Crystal  Symmetry  System  measured  Theory  Remark  Result
Ti2C  Fd-3m  -0.5% biaxial strain in the (001) plane  -  DFT (PBEsol)  -  calculated density 4.601 g cm⁻³; ⟨dNN⟩ 2.084 Å; shortest Ti nearest-neighbour distance 2.084 Å; d_max from Ti to its first coordination shell 2.091 Å; strain along the (001) plane normal 0.542 %
hexagonal Al1 In1 N2 Ti4  P-6m2, #187  -  -  DFT (LDA)  doubtful: it includes the strain energy of another functional's geometry  ΔEf -1.35 eV/atom
tetragonal Al4 Sr1  I4/mmm, #139  (110)-plane biaxial strain: +3%  -  LDA (VWN)  -  electronic density of states near the Fermi level (within about 0.2 eV) 0.302 states/eV per atom
hexagonal In1 Te1  P6₃/mmc, #194  +1.5% [11-20] uniaxial strain  -  DFT (LDA)  -  total energy per atom referenced to zero strain 1.159 meV/atom; tension-positive uniaxial stress 0.715 GPa
Mn2Co3Au3  P-4m2  -  -  DFT (PBEsol)  -  electronic density of states near the Fermi level (within about 0.2 eV) 0.816 states/eV per atom; near-EF spin polarization -47.76 %; maximum local spin moment 3.672 μB
monoclinic Al2 B3 N4 Sb1  Cm, #8  -  -  PET-OMAD-S (machine-learned potential)  -  volume per atom 10.3 Å3/atom
ZnHgSSe  Pmm2  +1.5% biaxial strain in the (001) plane  -  DFT (PBEsol)  -  total energy per atom referenced to zero strain 1.938 meV/atom; average in-plane stress (tensile positive) 0.878 GPa
orthorhombic B2 N1 P1  Pmm2, #25  at p = 1.5 GPa  -  GFN1-xTB (tight binding)  doubtful  volume per atom 11.2 Å3/atom
tetragonal SnO  -  (001) in-plane biaxial strain of -2.25%, no out-of-plane cell relaxation  -  PBE+D3(BJ)  -  ⟨dNN⟩ 2.219 Å; shortest O nearest-neighbour distance 2.219 Å; d_max from O to its first coordination shell 2.219 Å
33R-SiC  R3m  -1% uniaxial strain along [1-100]  unstrained SiC (P3m1): volume 10.34 Å³/atom (diffraction)  Tersoff (force field)  -  volume per atom 10.3 Å3/atom
orthorhombic Ba2 O6 Sn1 Ti1  Pmm2, #25  (010)-plane biaxial strain: +1%  -  LAK  -  me* 2.02 m_e
tetragonal ordered AlAs₀.₂₅Sb₀.₇₅  I-42m, #121  -  -  PBE0@PBE  -  calculated min. direct gap 2.244 eV